DFT results

DFT (r2SCAN) run on lacunar spinel GaMo4S8 (F-43m) finished: formation enthalpy = -0.93 eV atom⁻¹
r2SCANh run on Li2O (Fm-3m) finished: formation enthalpy = -1.99 eV atom⁻¹ [experimental value: formation enthalpy -596 kJ/mol (298 K)]
DFT (r2SCAN) run on hexagonal Ti2Ga (P63/mmc) finished: formation enthalpy = -0.46 eV atom⁻¹ [experimental value: formation enthalpy -117 kJ/mol (powder, 298 K, direct synthesis calorimetry)]
AM05 run on orthorhombic CsGdHgSe3 (Cmcm) finished: formation enthalpy = -1.26 eV atom⁻¹
RPBE run on perite (PbBiO2Cl) finished: formation enthalpy = -1.17 eV atom⁻¹
optB86b-vdW run on alpha-Sr3(PO4)2 (R-3m) finished: formation enthalpy = -3.08 eV atom⁻¹ [experimental value: formation enthalpy -4129 kJ/mol (298 K)]
PET-MAD (a learned potential that was trained on r2SCAN), at its own relaxed structure and not DFT's run on rock-salt TiN (Fm-3m) finished: formation enthalpy = -1.96 eV atom⁻¹ [experimental value: formation enthalpy -336.6 kJ/mol (face-centred cubic, 298 K)]
r2SCAN0 run on Zr5Pb3 (P63/mcm) finished: formation enthalpy = -0.49 eV atom⁻¹ [experimental value: formation enthalpy -404.8 kJ/mol (high-temperature direct synthesis calorimetry)]
B3LYP run on HgCr2S4 (Fd-3m) finished: formation enthalpy = -0.82 eV atom⁻¹
OFR2 run on hexagonal VSi2 finished: formation enthalpy = -0.44 eV atom⁻¹ [experimental value: formation enthalpy -122.2 kJ/mol (hexagonal, 298 K)]
PBE0 run on tetragonal HoPO4 (I41/amd) finished: formation enthalpy = -3.21 eV atom⁻¹ [experimental value: formation enthalpy -1972 kJ/mol (powder, 298.15 K, oxide-melt solution calorimetry)]
r2SCAN-L run on tetragonal BaC2 (I4/mmm) finished: formation enthalpy = -0.11 eV atom⁻¹ [experimental value: formation enthalpy -18 kcal/mol (298 K)]
LAK run on orthorhombic CeTe3 (Cmcm) finished: formation enthalpy = -1.08 eV atom⁻¹
r2SCAN+D4 run on CrB-type NbB (Cmcm) finished: formation enthalpy = -0.89 eV atom⁻¹
LAK run on orthorhombic Cs2Ba3(P2O7)2 (P212121) finished: formation enthalpy = -2.87 eV atom⁻¹
hybrid DFT (HSE06) run on lime (CaO) finished: formation enthalpy = -3.00 eV atom⁻¹ [experimental value: formation enthalpy -151.9 kcal/mol, or -3.294 eV/atom (cubic)]
RPBE run on cubic MnPd (Pm-3m) finished: formation enthalpy = -0.38 eV atom⁻¹
r2SCANh run on InSb2S4Cl (C2/m) finished: formation enthalpy = -0.59 eV atom⁻¹
BEEF-vdW, with its ensemble's spread run on spinel CoCr2O4 finished: formation enthalpy = -1.73 eV atom⁻¹ [experimental value: formation enthalpy -1432.2 kJ/mol (spinel, 298 K)]
DFT (r2SCAN) run on rhodochrosite (MnCO3) finished: formation enthalpy = -1.74 eV atom⁻¹ [experimental value: formation enthalpy -894.1 kJ/mol, or -1.853 eV/atom (298 K)]
optB86b-vdW run on orthorhombic Rb4Ge(P2Se6)2 (Pca21) finished: formation enthalpy = -0.55 eV atom⁻¹
vdW-DF3-opt2 run on tetragonal SrFe2As2 (I4/mmm) finished: formation enthalpy = -0.59 eV atom⁻¹
vdW-DF2 run on CuAlTe2 (I-42d) finished: formation enthalpy = -0.45 eV atom⁻¹
AM05 run on defect chalcopyrite HgIn2Se4 finished: formation enthalpy = -0.46 eV atom⁻¹